DFT results

| compound | symmetry | case | functional | result | expt. |
|---|---|---|---|---|---|
| Tb3CoGaS7 | P63 | - | PBE | lattice parameter along the a axis 9.561 angstrom; lattice parameter c 6.180 angstrom | a = 9.622, c = 6.097 Å (173 K, diffraction) |
| CoAg2Ni | Pmm2 | at 12 GPa | PBEsol | lattice parameter along the a axis 2.593 angstrom; b-axis lattice constant 4.258 angstrom; lattice parameter c 4.637 angstrom; theoretical density 10.81 g/cm3; average nearest-neighbor distance 2.563 angstrom | - |
| orthorhombic As1 Mo1 P1 | Cmc21 | +2.4% uniaxial strain along [100] | r2SCAN | lattice parameter along the a axis 3.280 angstrom; b-axis lattice constant 11.47 angstrom; lattice parameter c 5.118 angstrom; theoretical density 6.965 g/cm3; average nearest-neighbor distance 2.357 angstrom; shortest P–X distance (X in the first shell) 2.288 angstrom | - |
| tetragonal Mo-Os-Hg-Zn compound MoOsHgZn | P4mm | at 8 GPa | PBEsol | lattice parameter along the a axis 3.033 angstrom; lattice parameter c 6.477 angstrom; theoretical density 15.39 g/cm3; average nearest-neighbor distance 2.606 angstrom; average distance from the Mo site to its 9 nearest neighbors 2.723 angstrom | - |
| TaNbC2 | R-3m | +2.25% biaxial strain in the (0001) plane | LDA | lattice parameter along the a axis 3.189 angstrom; lattice parameter c 15.04 angstrom; theoretical density 11.20 g/cm3; average nearest-neighbor distance 2.223 angstrom; shortest C–X distance (X in the first shell) 2.219 angstrom; largest C–ligand distance in the first coordination shell 2.236 angstrom | - |
| ZrTaNb2N4 | P3m1 | - | PBEsol | lattice parameter along the a axis 2.995 angstrom; lattice parameter c 11.04 angstrom; theoretical density 9.950 g/cm3; average nearest-neighbor distance 2.194 angstrom | - |
| orthorhombic Fe-Co-Ni compound Fe2CoNi | Pmma | +1% biaxial strain in the (010) plane | PBEsol | lattice parameter along the a axis 5.008 angstrom; b-axis lattice constant 3.441 angstrom; lattice parameter c 10.03 angstrom; theoretical density 8.812 g/cm3; average nearest-neighbor distance 2.463 angstrom; shortest Fe–X distance (X in the first shell) 2.459 angstrom | - |
| cubic Ge1 O6 Sr2 Ti1 | Fm-3m | at 5 GPa | PBEsol | lattice parameter along the a axis 7.632 angstrom; theoretical density 5.853 g/cm3; average nearest-neighbor distance 2.051 angstrom; average distance from the Ti site to its 6 nearest neighbors 1.934 angstrom | - |
| orthorhombic tungsten cobalt boride (W2CoB2) | Immm | +1% uniaxial strain along [100] | PBEsol | lattice parameter along the a axis 3.195 angstrom; b-axis lattice constant 4.515 angstrom; lattice parameter c 7.027 angstrom; theoretical density 14.68 g/cm3; average nearest-neighbor distance 2.098 angstrom; shortest B–X distance (X in the first shell) 1.878 angstrom | W2CoB2 (Immm): a = 3.177 Å (quoted experimental cell, on the paper's own axes) |
| Lu2CoMnO6 | P21/c | - | PBE+U | lattice parameter along the a axis 5.185 angstrom; b-axis lattice constant 5.556 angstrom; lattice parameter c 9.075 angstrom; lattice parameter β (conventional cell) 124.2 deg | a = 5.16, b = 5.542 Å (295 K, neutron powder diffraction, on the paper's own axes) |
| C14 HfFe2 | P63/mmc | +0.75% uniaxial strain along [0001] | PBE | lattice parameter along the a axis 4.929 angstrom; lattice parameter c 8.081 angstrom; theoretical density 11.33 g/cm3; average nearest-neighbor distance 2.597 angstrom; shortest Fe–X distance (X in the first shell) 2.441 angstrom; largest Fe–ligand distance in the first coordination shell 2.488 angstrom | unstrained HfFe2 (MgZn2 type (C14), P63/mmc): a = 4.978, c = 8.137 Å |
| monoclinic gallium aluminum phosphide (Ga2AlP3) | Cm | - | PBEsol | lattice parameter along the a axis 16.79 angstrom; b-axis lattice constant 3.855 angstrom; lattice parameter c 7.708 angstrom; theoretical density 3.548 g/cm3; average nearest-neighbor distance 2.358 angstrom; lattice parameter β (conventional cell) 103.3 deg | - |
| monoclinic lanthanum yttrium ruthenium antimonide (LaYRu4Sb4) | C2/m | - | PBE | lattice parameter along the a axis 11.93 angstrom; b-axis lattice constant 4.437 angstrom; lattice parameter c 8.868 angstrom; theoretical density 8.532 g/cm3; average nearest-neighbor distance 2.746 angstrom; lattice parameter β (conventional cell) 111.8 deg | - |
| rhombohedral hafnium titanium vanadium nitride (HfTi2V2N5) | R3m | -1.6% biaxial strain in the (0001) plane | PBE | lattice parameter along the a axis 2.975 angstrom; lattice parameter c 37.18 angstrom; theoretical density 7.797 g/cm3; average nearest-neighbor distance 2.104 angstrom; shortest V–X distance (X in the first shell) 2.071 angstrom; largest V–ligand distance in the first coordination shell 2.091 angstrom | - |
| zinc-blende cadmium telluride | F-43m | - | PBEsol | lattice parameter along the a axis 6.502 angstrom; theoretical density 5.800 g/cm3; average nearest-neighbor distance 2.815 angstrom | a = 6.481 Å (zincblende, 298 K), density = 5.86 g/cm³ (300 K) |
| WMoO6 | P21 | - | PBEsol | lattice parameter along the a axis 3.901 angstrom; b-axis lattice constant 7.583 angstrom; lattice parameter c 7.398 angstrom; theoretical density 5.702 g/cm3; average nearest-neighbor distance 1.777 angstrom; lattice parameter β (conventional cell) 90.04 deg | - |